Simulation summary

Within r²SCAN, spinel CdCr2Se4 [Fd-3m] is found to have a cell volume per atom of 23 Å³ per atom. When it is measured, the volume is 22.07 Å³/atom (diffraction).

Within r²SCAN+U+rVV10, W3CuY4Sr8O24 [P-1] is found to have a cell volume per atom of 14 Å³ per atom.

Within r²SCAN+rVV10, Hf3Te2 [I4/mmm] is found to have a cell volume per atom of 25 Å³ per atom.

In3AlAs4 [P-43m] was studied in r²SCAN+rVV10, where its cell volume per atom equals 29 Å³ per atom.